compound  space group  case  theory  result  measured
Ra<sub>4</sub>Pb<sub>3</sub>Sn  No. 25  (001) slab, alternative termination  DFT (r2SCAN)  surface energy 0.3 J/m2  -
KGa5Te8  P2  temperature: 600, bands: hse06, doping: 19  Boltzmann transport at a constant relaxation time (r²SCAN's bands fitted to HSE06's, with spin-orbit coupling)  Seebeck coefficient with 10¹⁹ electrons per cm³ at 600 K from the bands alone -259 μV/K; conductivity mass with 10¹⁹ electrons per cm³ at 600 K 0.30 mₑ; complexity factor with 10¹⁹ electrons per cm³ at 600 K 1.3; peak power factor with electrons at 600 K for 10 fs 28.8 μW/(cm K²); peak power factor with electrons at 600 K for 10 fs along the best axis 44.8 μW/(cm K²); ratio of the best axis's peak power factor with electrons at 600 K to the worst axis's at that doping 187.9  -
La<sub>2</sub>YGa<sub>3</sub>Al<sub>2</sub>O<sub>12</sub>  No. 142  -  hybrid DFT (HSE06)  calculated least direct gap 5.27 eV; calculated band gap with spin-orbit coupling 5.26 eV  -
Sc5W3IrHg  R3m  -  r²SCAN+rVV10  calculated band gap 0.0 eV  -
BiAsO<sub>4</sub>  No. 141  temperature: 300  Boltzmann equation in r²SCAN  mean lattice thermal conductivity in r2SCAN at 300 K 3.13 W/(m K); lattice thermal conductivity in its worst direction at 300 K by the Boltzmann equation in r2SCAN 2.55 W/(m K); ratio of the best direction's lattice thermal conductivity to the worst's at 300 K by the Boltzmann equation in r2SCAN 1.67; mean width of the phonons, as a share of their frequency, at 300 K by the Boltzmann equation in r2SCAN 3.21 %; share of the lattice thermal conductivity that is tunnelling between modes at 300 K by the Boltzmann equation in r2SCAN 12.43 %  -
Zr<sub>4</sub>Nb<sub>4</sub>Ni  No. 12  -  linear response in r²SCAN  electron-phonon coupling λ 1.29  -
K<sub>4</sub>CaP<sub>14</sub>  No. 1  -  DFT (r2SCAN)  net moment 0.0 μB/atom  -
Ni<sub>3</sub>ZnAl<sub>2</sub>  No. 123  spin-orbit: if heavy  DFT (r2SCAN)  resistivity at 300 K of a square wire 8 nm wide in r2SCAN, with any correction for spin-orbit coupling 16.5 μΩ cm  -
Tb<sub>4</sub>Sc<sub>3</sub>Se<sub>7</sub>  No. 166  (01-18) slab  DFT (r2SCAN)  surface energy 0.7 J/m2  -
RbRhTe<sub>2</sub>  No. 166  -  r²SCAN+rVV10  net moment 0.0 μB/atom  -
Ca2UO5  P21/c  -  DFT-PBEsol  density 5.76 g/cm³; energy above competing phases 31 meV/atom  density = 5.55 g/cm³ (294.65 K)
KBaBi2O6  Fm-3m  -  DFT (r2SCAN)  density 7.36 g/cm³; energy above competing phases -3 meV/atom; cohesive energy 4.11 eV/atom; states at Fermi level 0.07 per eV per atom  -
HfMo2O8  P213  wavelength: 213, thickness: 1000, diameter: 30, bias: 2, gap: HSE06, bands: semilocal  AMSET (on r²SCAN's bands)  mobility of electrons in the photodiode 1.6 cm²/(V s); mobility of holes in the photodiode 1.1 cm²/(V s)  -
BaTaO<sub>3</sub>  No. 221  (100) slab  r²SCAN+rVV10  surface energy 1.5 J/m2  -
NaCa<sub>2</sub>GdFe<sub>4</sub>Ti<sub>8</sub>O<sub>24</sub>  No. 25  -  r²SCAN+U  shear modulus 101 GPa; Young's modulus 257 GPa  -
Ti<sub>3</sub>HgCd  No. 107  -  DFT-PBEsol  bulk modulus 113 GPa  -
zinc-blende CdTe  F-43m  -  DFT (r2SCAN)  electronic permittivity by r2SCAN 7.46  electronic permittivity = 7.25 (zincblende)
ordered In<sub>0.5</sub>Al<sub>0.5</sub>S  No. 140  -  DFT (r2SCAN)  energy of formation -0.9 eV/atom  -
Ca(IO<sub>3</sub>)<sub>2</sub>  No. 4  -  r²SCAN+rVV10  volume 16 Å³/atom  Ca(IO3)2 (P21/c): volume = 15.66 Å³/atom (diffraction)
BaSr2Hf6N9  P-3m1  -  DFT (r2SCAN)  energy of formation -1.7 eV/atom  -
CaLu<sub>2</sub>O<sub>4</sub>  No. 227  -  DFT (r2SCAN)  change of the mean refractive index with pressure 1.67 10⁻³ per GPa; largest stress-optic coefficient 2.55 per TPa; largest acousto-optic figure of merit for longitudinal sound 0.48 10⁻¹⁵ s³/kg; largest Brillouin figure n⁷p²/ρv 26.6 10⁻⁹ m² s/kg  -
K<sub>3</sub>Bi<sub>2</sub>InS<sub>6</sub>  No. 12  -  r²SCAN+rVV10  bulk modulus 47 GPa  -
SrPd<sub>4</sub>Cu<sub>5</sub>Zn<sub>4</sub>  No. 140  -  DFT (r2SCAN)  net moment 0.0 μB/atom  -
BaSn<sub>3</sub>S<sub>4</sub>  No. 6  -  Boltzmann equation in r²SCAN+rVV10  share of the lattice thermal conductivity that is tunnelling between modes at 300 K by the Boltzmann equation in r2SCAN 13.69 %; ratio of the best direction's lattice thermal conductivity to the worst's at 300 K by the Boltzmann equation in r2SCAN 1.74; lattice thermal conductivity in its worst direction at 300 K by the Boltzmann equation in r2SCAN 0.90 W/(m K); mean width of the phonons, as a share of their frequency, at 300 K by the Boltzmann equation in r2SCAN 5.37 %; mean lattice thermal conductivity at 300 K by the Boltzmann equation in r2SCAN 1.16 W/(m K)  -